Crystal & Symmetry & System & Theory & Result & observed \\
\hline
Ag$_4$AlZn$_5$ & P4/mmm & - & HSE06 hybrid DFT & theoretical band gap 0.00 eV & - \\
BFeNi$_2$ & Pnma & +1.5% (001) biaxial strain, out-of-plane dimension fixed & r2SCAN meta-GGA & DOS near E$_F$ (about ±0.4 eV) 0.597 states/eV per atom; spin polarisation near the Fermi level -42.42 %; maximum site-projected spin moment 2.832 Bohr magnetons & - \\
pyrochlore-type O$_7$Sc$_2$Si$_2$ & - & - & rigid-ion Morse (force field) & average volume per atom 9.7 Å^3/atom & O7Sc2Si2 (C2/m): volume = 11.47 Å³/atom (diffraction) \\
Rb$_3$TaTe$_4$ & I$\bar{4}$3m & +1.2% biaxial strain parallel to (001) & r2SCAN meta-GGA & electron effective mass m* 0.84 m0 & - \\